Mo₂CoS₄ (space group #12) was studied in PET-OMat-S (machine-learned potential), where its volume equals 15.3 Å³/atom. In the lab, Mo2CoS4 (C2/m) shows a volume of 15.82 Å³/atom (diffraction).

Within GGA-PBE, SrFeCO2 (space group P4/mmm) is found to have a volume of 12.0 Å³/atom.

Within r²SCAN, fcc Mg is found to have a volume of 22.6 Å³/atom. Experimentally, Mg (P63/mmc) has a volume of 23.79 Å³/atom (diffraction).

Within GGA-PBE, hcp Nb is found to have a volume of 18.6 Å³/atom. In the lab, Nb (Im-3m) shows a volume of 18.56 Å³/atom (diffraction).

orthorhombic perovskite SrZrO₃ (space group #62) was studied in MACE-MPA-0 (machine-learned potential), where its volume equals 14.4 Å³/atom. In the lab, it shows a volume of 13.79 Å³/atom (diffraction).

Within GGA-PBE, wurtzite BN is found to have a volume of 6.0 Å³/atom. Experimentally, BN (F-43m) has a volume of 5.91 Å³/atom (diffraction).

YLuO₃ (space group #156) was studied in GGA-PBE, where its volume equals 13.1 Å³/atom.

Within GGA-PBE, Pb₃ZrTi₂O₉ (space group #25) (-0.8% isotropic strain within the (001) plane) is found to have a volume of 14.5 Å³/atom.

RhCo₁₁ (space group #25) (at 15 GPa) was studied in GGA-PBEsol, where its volume equals 10.1 Å³/atom.

Within GGA-PBE, SrCaSTe (space group #160) (+1% [0001] uniaxial strain) is found to have a volume of 30.3 Å³/atom.

Within DFT-LDA, HgCd4S4Se (space group I-4m2) is found to have a volume of 24.5 Å³/atom.

ZrTa2C3 (space group P-3m1) (+3.6% biaxial strain in the (0001) plane) was studied in GGA-PBEsol, where its volume equals 12.0 Å³/atom.

TaGeSi (space group #3) (at 8 GPa) was studied in MACE-MPA-0 (machine-learned potential), where its volume equals 14.8 Å³/atom.

V₂O₃ (space group #166) (+1.6% isotropic strain within the (0001) plane) was studied in PET-MAD-S 1.6 (machine-learned potential), where its volume equals 18.4 Å³/atom. In the lab, unstrained V2O3 (R-3c) shows a volume of 9.88 Å³/atom (diffraction).

Within GGA-PBEsol, rock-salt SrSe is found to have a volume of 29.9 Å³/atom. In the lab, it shows a volume of 30.23 Å³/atom (diffraction).

ScPb2TaO6 (space group Pmm2) (+1% biaxial strain in the (001) plane) was studied in CHGNet 0.3.0 (machine-learned potential), where its volume equals 14.3 Å³/atom.

hexagonal Na₃Sb was studied in GGA-PBEsol, where its volume equals 28.9 Å³/atom. Measurements on it find a volume of 29.48 Å³/atom (diffraction).

Within r²SCAN, HfNbSi₂O₈ (space group #3) is found to have a volume of 10.8 Å³/atom.

Within GGA-PBEsol, NbSe2 (space group I41/a) is found to have a volume of 22.8 Å³/atom. In the lab, NbSe2 (P-6m2) shows a volume of 22.24 Å³/atom (diffraction).

Within PET-OMat-S (machine-learned potential), Na2PdC2 (space group P-3m1) (-1.2% biaxial strain in the (0001) plane) is found to have a volume of 18.1 Å³/atom.

Within PET-MAD-S 1.6 (machine-learned potential), Rb2Pb2H5Br (space group P4/mmm) is found to have a volume of 23.6 Å³/atom.

Within WC, Li₂Br₃ (space group #167) is found to have a volume of 22.8 Å³/atom.

Within GGA-PBE, MgNiO₂ (space group #12) (+0.75% isotropic strain within the (001) plane) (remark: doubtful) is found to have a volume of 9.5 Å³/atom.

cotunnite-type BaH₂ was studied in GGA-PBEsol, where its volume equals 17.8 Å³/atom. Measurements on it find a volume of 18.54 Å³/atom (diffraction).